Simulation summary

| crystal | symmetry | method | result | experiment |
|---|---|---|---|---|
| LuInGa$_2$O$_6$ | Cm | MACE-MPA-0 (machine-learned potential) | G$_{VRH}$ 44.14 GPa; Hill-averaged Young's modulus 118.0 GPa; Poisson's ratio (Voigt–Reuss–Hill average) 0.336; polycrystalline longitudinal sound velocity 5.152 km/s; transverse acoustic velocity v$_T$ in polycrystalline form 2.559 km/s; elastic Debye temperature θ$_D$ 364.2 K | - |
| NiBi2PbO6 | R3 | MACE-MPA-0 (machine-learned potential) | G$_{VRH}$ 38.77 GPa; Hill-averaged Young's modulus 102.5 GPa; elastic constant C$_{11}$ 180.8 GPa; elastic constant C$_{12}$ 114.9 GPa; elastic constant C$_{13}$ 56.76 GPa; elastic constant C$_{33}$ 105.5 GPa | - |
| Ta$_3$Pb | Pm-3n | PET-OMAD-S (machine-learned potential) | G$_{VRH}$ 42.33 GPa; Hill-averaged Young's modulus 117.5 GPa; elastic constant C$_{11}$ 303.3 GPa; elastic constant C$_{12}$ 109.0 GPa; elastic constant C$_{44}$ 22.41 GPa | - |
| rutile hafnium(IV) oxide | P4$_2$/mnm | PBEsol | G$_{VRH}$ 101.9 GPa; Hill-averaged Young's modulus 265.9 GPa; elastic constant C$_{11}$ 276.8 GPa; elastic constant C$_{12}$ 203.1 GPa; elastic constant C$_{13}$ 158.3 GPa | HfO2 (P21/c): shear modulus = 109.2 GPa (powder, sonic resonance at room temperature); HfO2 (monoclinic, P21/c): Young's modulus = 240 GPa (298 K) |